tetragonal CsHF2: theory against experiment

Lattice constant c
- calculated, GGA-PBE: 7.905 Å
- lab: 7.84 Å (α, 313 K)

Density
- calculated, GGA-PBE: 3.66 g/cm³
- lab: 3.86 g/cm³ (tetragonal, 298 K)

Lattice constant a
- calculated, GGA-PBE: 6.261 Å
- lab: 6.14 Å (α, 313 K)

Formation energy
- calculated, GGA-PBE: -2.267 eV/atom
- lab: -923.9 kJ/mol, or -2.394 eV/atom (formation enthalpy, 298.15 K, evaluated thermochemical table)